Computed values

DFT (PBEsol) gives the (110) surface of LiZnN (F-43m) (5.2 Å film) an electron affinity χ of 3.34 eV.
EAM (force field) predicts that epsilon-Fe has an atomic volume of 12.3 Å^3/atom. In experiments on Fe (Im-3m), the volume is 11.73 Å³/atom (diffraction).
r2SCAN meta-GGA gives the (11-20) surface of rhombohedral CdPbSTe (R3m) (6.3 Å thin film) a surface energy per unit area of 0.21 J/m^2.
r2SCAN meta-GGA gives the (010) surface of orthorhombic GaAl2P2As (Imm2) (3.9 Å thin film) an ionization energy of 5.87 eV.
PW91 gives the (110) surface of zircon-type ScPO4 (9.4 Å thin film) an electron affinity χ of 3.82 eV.
DFT (PBEsol) gives monoclinic WCrSi4 (tungsten chromium silicide) (C2/m) an a-axis length of 8.279 Å, a cell parameter along the b axis of 3.141 Å, a lattice parameter c of 6.255 Å, a mass density of 7.676 g/cc, a mean nearest-neighbor separation of 2.524 Å and a β (conventional cell) of 112.1 degrees.
vdW-DF-cx gives the (001) surface of tetragonal ordered Hf0.5Zr0.5N (I41/amd) (9.0 Å thin film) (remark: doubtful: it includes the strain energy of another functional's geometry) a surface energy per unit area of 1.98 J/m^2.
DFT (PBEsol) predicts that rhombohedral TiOF (R-3m) has an average DOS within approximately ±0.2 eV of the Fermi level of 0.723 states/eV per atom, a spin polarisation in the vicinity of the Fermi level of 95.16 % and a largest on-site spin moment of 0.904 μB.
MACE-MPA-0+D3(BJ) (machine-learned potential) predicts that 2H-SnS2 has an atomic volume of 22.2 Å^3/atom.
r2SCAN+SOC gives B at the Si position (B_Si) in rhombohedral WSiC2 (R3m) (substitution level 1/7) an average DOS within approximately ±0.4 eV of the Fermi level of 0.309 states/eV per atom.
PBE+D3(BJ) predicts that Pb at the Ga position (Pb_Ga) (site 1 of 3) in trigonal ordered In0.25Ga0.75Te (P3m1) (substitution level 1/12) has an a-axis length of 4.169 Å, a lattice parameter c of 16.82 Å, a mean dopant-site bond length (CN = 4) of 2.957 Å and a volume change per atom of 2.195 %.
r2SCAN meta-GGA gives cubic AgSe3 (silver selenide) (Im-3m) a mass density of 6.759 g/cc, a mean nearest-neighbor separation of 2.767 Å, an a-axis length of 5.533 Å and an average nearest-neighbor distance around Se (CN = 6) of 2.767 Å.